When lanthanum disilicate (P2₁/m) (biaxial ε∥ = +0.5%, (001) plane) is calculated with GGA-PBEsol, the hole effective mass (harmonic mean over directions) is 1.900 m₀, the strain energy is 0.400 meV/atom and the mean in-plane normal stress in the tension-positive convention is 0.903 GPa.

When Ti₅C₂N₃ (I4/mmm) is calculated with MACE-MPA-0 (machine-learned potential) (remark: without LO-TO splitting), the highest Γ-point phonon frequency is 645 cm^-1.

We ran GGA-PBE on B1 scandium nitride and found that its Hill-averaged shear modulus GH is 156.9 GPa, its polycrystalline Young's modulus (Hill) is 372.1 GPa, its elastic modulus C11 is 385.8 GPa, its elastic modulus C12 is 102.8 GPa, its elastic modulus C44 is 168.2 GPa and its Poisson's ratio νH in the Hill approximation is 0.185.

We ran GGA-PBEsol on Co₃Sn₃Si (Cm) and found that its volume per atom is 16.3 Å3/atom.

We ran PET-OMAD-S (machine-learned potential) on YMo₄N₅ (P4/mmm) ([001] axis strained uniaxially by +1.5%) and found that its strain energy is 1.648 meV/atom and its axial stress under uniaxial loading (tensile positive) is 2.050 GPa.

In experiments on unstrained Si3N4 (amorphous), the band gap is 5.0 eV (approximate value). When beta-silicon nitride ((0001) in-plane biaxial strain of +1.6%, no out-of-plane cell relaxation) is calculated with HSE, the calculated energy gap is 5.83 eV.

Experiment gives Sn3N4 (γ, spinel, Fd-3m) a bulk modulus of 149 GPa (equation of state). We ran SevenNet-l3i5 (machine-learned potential) on tin nitride (P31c) and found that its incompressibility is 107 GPa.

We ran GGA-PBE on La₂ScInO₆ (P4/mmm) and found that its calculated energy gap is 2.51 eV.

When SnSi₃O₈ (C2) (biaxial ε∥ = +1%, (001) plane) is calculated with GGA-PBE, the strain energy is -0.015 meV/atom and the mean in-plane normal stress in the tension-positive convention is 0.331 GPa.

We ran GGA-PBE on Ge2N2O (Cmc21) and found that its calculated direct band gap is 2.710 eV.

Experimentally, Li (Im-3m) has a plasma energy of 6.4 eV (Drude fit to optical data). When body-centered cubic lithium metal is calculated with GGA-PBEsol, the DOS near EF (about ±0.2 eV) is 0.480 states/eV per atom, the average band velocity magnitude at EF is 8.387 10⁵ m/s, the polarization-averaged intraband plasma energy is 6.714 eV and the orientationally averaged ρλ figure of merit is 9.436 10⁻¹⁶ Ω m².

We ran PET-OMAD-S (machine-learned potential) on gamma-titanium monohydride (P4₂/mmc) (biaxial ε∥ = +1.5%, (001) plane) and found that its strain energy is 0.926 meV/atom and its mean in-plane normal stress in the tension-positive convention is 1.076 GPa.